r2SCAN gives Ir2Sn3 (space group P63/mmc) a heat of formation of -0.26 eV atom⁻¹.
Experiment gives Y2Si2O7 (C2/m) a volume of 12.91 Å³/atom (100 K, diffraction). HSE06 gives β-Y2Si2O7 (space group C2/m) a mean atomic volume of 13.0 Å³ per atom.
HSE06 gives TlDySe2 (space group R-3m) (remark: without spin-orbit coupling) an assured valence-band Fermi surface complexity factor Nv*K* from HSE06 of 1.1, an assured DOS mass md* for holes from HSE06 of 0.28 m0, a HSE06 conduction-band complexity factor of 6.9, a minimum eigenvalue of the electron effective mass tensor at the HSE06 level of 0.54 m0, an effective mass m* of electrons along the axis of largest mass from the HSE06 hybrid functional of 1.16 m0 and a HSE06 minimum direct CB1–CB2 splitting near the CBM of 0.01 eV.
r2SCAN with independent particles and HSE06's gap, where absorption reaches 1 per μm gives W15Te6Se10S14 (space group P3) a threshold energy hν for an absorption coefficient of 1 per micron of 1.14 eV.
When CdSnP2 (I-42d) is measured, the band gap is 1.2 eV. HISS gives CdSnP2 (space group P-4m2) a band gap calculated with HISS of 1.10 eV and a calculated smallest vertical gap relative to the band gap Eg, both from HISS of 0.00 eV.
r2SCAN+rVV10 gives ordered LiW2O4I1.5Br3.5 (space group P-1) a heat of formation of -1.49 eV atom⁻¹.
HSEsol predicts that Be3AlAsTe3 (space group Pmn21) (remark: without LO-TO splitting) has a highest optical phonon frequency at Γ of 552 cm⁻¹.
r2SCAN gives ZnNiSe2 (space group Pmm2) a maximum magnetic moment on an individual atom of 1.31 Bohr magnetons, a saturation magnetization of 0.00 T and an energy advantage of parallel spin alignment over the best alternative arrangement of -72 meV per magnetic atom.